Computed values

| compound | symmetry | case | theory | remark | result | measured |
|---|---|---|---|---|---|---|
| WAg4O4 | I4/mmm | - | revTPSS | doubtful | hole conductivity effective mass (directional harmonic mean) 0.354 m_e | - |
| rutile magnesium fluoride | P4_2/mnm | - | GGA-PBEsol | - | volume 10.9 Å³ per atom | volume 10.73 Å³/atom (diffraction) |
| (110) NiPtGeSi surface | P4mm | film thickness 9.4 Å | GGA-PBEsol | - | mean distance to the closest neighbouring atom 2.396 Å; slab thickness between the outermost nuclei 7.281 Å; minimum distance between any two atoms 2.330 Å | - |
| CoNiSi2 | P21 | (001) surface, 8.9 Å film | GGA-PBE | - | mean distance to the closest neighbouring atom 2.313 Å; slab thickness between the outermost nuclei 7.435 Å; minimum distance between any two atoms 2.289 Å | - |
| (11-20) In2NSb surface | R3m | film thickness 3.9 Å | RPBE | - | ionization potential 4.63 eV | - |
| AlNbTiC | P-6m2 | - | MACE-MPA-0 (machine-learned potential) | - | E_f -0.66 eV per atom | - |
| Ta | Im-3m | (110) surface, 4.6 Å film | GGA-PBEsol | - | surface formation energy 2.64 J/m^2 | Ta (bcc, Im-3m): mean surface energy 2.8 J/m² |
| (110) B2 ZnCu surface | - | film thickness 6.3 Å | PBEsol+D3(BJ) | - | electronic density of states near the Fermi level (within about 0.2 eV) 0.362 states/eV per atom | - |
| hafnium germanate (HfGeO4) | P2_1/c | - | GGA-PBEsol | - | average distance between Hf and its 6 nearest neighbours 2.066 Å | - |
| Be3ZnS2Te2 | R3m | (11-20) surface, 9.6 Å film | GGA-PBEsol | - | electron affinity 3.70 eV | - |
| PbCa2BaO | P4/mmm | - | GGA-PBE | - | Hill-averaged shear modulus G_H 29.60 GPa; polycrystalline Young's modulus (Hill) 72.29 GPa | - |
| (001) Cu2NbTi surface | P2/m | film thickness 8.8 Å | GGA-PBEsol | - | electronic density of states near the Fermi level (within about 0.2 eV) 1.159 states/eV per atom | - |
| (001) B1 vanadium carbide surface | - | film thickness 6.2 Å | revPBE | - | E_vac − E_F 3.89 eV | VC (Fm-3m): work function 3.85 eV (298 K) |
| NbTiO4 | I-4m2 | - | LDA | - | electronic density of states near the Fermi level (within about 0.2 eV) 0.647 states/eV per atom; spin polarization near the Fermi level 32.98 %; maximum site-projected spin moment 0.268 μB | - |
| Mn3SeTe2 | P-3m1 | neutral Te on the Mn site (TeMn) (next to 6 Te), 24-atom supercell | GGA-PBEsol | - | mean radial displacement of the defect's first coordination shell (positive outward) 0.262 Å; max. displacement of host atoms 0.265 Å | - |
| (11-20) AlGaNAs surface | R3m | film thickness 5.3 Å | GGA-PBEsol | - | electron affinity 4.33 eV | - |